First-principles data

| Compound | Space group | Case | Functional | Remark | Volume per atom [Å³/atom] | lab value |
|---|---|---|---|---|---|---|
| rhombohedral CsOsF₆ (cesium hexafluoroosmate(V)) | R-3 | - | DFT-PBEsol | doubtful: two programs disagree under PBEsol | 18 | - |
| rhombohedral HgSnCl₆ | R-3 | - | optB88-vdW | - | 26 | - |
| rhombohedral Mn₅Si | R32 | - | HISS | doubtful | 17 | - |
| tetragonal Sc₂RuIn | P4/mmm | at a pressure of 6 GPa | MS2 | - | 18 | Sc2RuIn (P4/mmm) at ambient pressure: volume = 19.23 Å³/atom (293 K, diffraction) |
| hexagonal V₄ZnGeC₂ | P-6m2 | - | PET-OMAD-S (machine-learned potential) | - | 12 | - |
| hexagonal Ti₄AuGaC₂ | P-6m2 | - | DFT-PBEsol | - | 13 | - |
| monoclinic CdHg₄Se₂STe₂ | Cm | - | B3LYP | - | 33 | - |
| rhombohedral Sn₃Si₅ | R3m | at a pressure of 8 GPa | DFT (r2SCAN) | - | 23 | - |
| tetragonal TaPd₂Al | P4/mmm | biaxially strained by -1% in the (001) plane | MS0 | - | 15 | - |
| monoclinic RbBiO₂ | C2/c | - | DFT-PBEsol | - | 21 | - |
| tetragonal HfTiNbAu | P4mm | - | DFT-PBEsol | - | 18 | - |
| tetragonal B₂NP | P-4m2 | - | DFT (r2SCAN) | - | 9 | - |